DFT-r2SCAN predicts that trigonal InZn₂Ir₂ (space group P3̄m1, #164) has a V/N of 17.1 Å^3/atom. DFT-r2SCAN predicts that tetragonal Cu₂MgLa₂ (space group P4/mbm, #127) has a V/N of 24.7 Å^3/atom. As measured, Cu2MgLa2 (P4/mbm) has a volume of 24.86 Å³/atom (diffraction).